Calculated properties

formula & space group & system & functional & remark & result & experiment \\
\hline
Ba₃Bi₂TeO₉ & P3̄c1 & - & r2SCAN meta-GGA & - & cohesive energy per atom 4.67 eV per atom & - \\
Ru2TiSi & Fm-3m & - & SCAN & - & formation energy per atom -1.0 eV per atom & - \\
Cu₃Mg(OH)₆Cl₂ & P3̄m1 & - & r2SCAN meta-GGA & - & cohesive energy per atom 3.80 eV per atom & - \\
2MC-Sb₅O₇I & - & - & revPBE+D3 & - & formation energy per atom -1.2 eV per atom & - \\
spinel CdCr2S4 & Fd-3m & - & r²SCANh & - & formation energy per atom -1.1 eV per atom & - \\
mixed-valence perovskite CsAuBr₃ & - & at the r2SCAN+rVV10 geometry & PBE0 & - & calculated minimum direct band gap 1.31 eV & band gap 1.6 eV \\
hexagonal CdS & - & - & HSEsol & - & εs 8 & static permittivity 9.02 (single crystal, 300 K, component for shear acoustic mode) \\
K2Si4O9 & P63/m & - & SCAN & - & length of lattice vector a 6.601 angstrom; cell parameter along the c axis 9.519 angstrom & a = 6.612, c = 9.51 Å (diffraction) \\
CaI₂ & P3̄m1 & - & HSE06+D3 & - & formation energy per atom -1.8 eV per atom & formation enthalpy -1.851 eV/atom (298 K) \\
fcc Pb & - & - & PBE+D3 & - & bulk modulus 45 GPa & bulk modulus 43.4 GPa (fcc, adiabatic) \\
α-Cr₂O₃ & - & - & r²SCAN+U & - & Cr spin moment 2.40 Bohr magnetons & ordered moment 2.76 μB (for Cr, extrapolated to 0 K) \\
pyrophanite (MnTiO3) & R-3 & - & LAK & in its own antiferromagnetic order & magnetic moment per atom 0.0 μB/atom & - \\